Computed values

Calculations on bismuth (Bi) [P4/nmm] with r2SCAN (remark: doubtful) yield an average volume per atom of 34 A^3/atom. Experimentally, Bi (R-3m) has a volume of 35.07 Å³/atom (78 K, diffraction).

Calculations on tin antimonide (SnSb) [F4̄3m] with SCAN yield an average volume per atom of 39 A^3/atom. When SnSb (Fm-3m) is measured, the volume is 28.79 Å³/atom (diffraction).

Calculations on Ge₇C [P3m1] with PBEsol yield a formation enthalpy of 0.3 eV per atom.

With PBEsol, we obtain for a 2D sheet of Mo₂S₃Te (biaxially strained in plane by +1.5%) an electron affinity of 4.1 eV.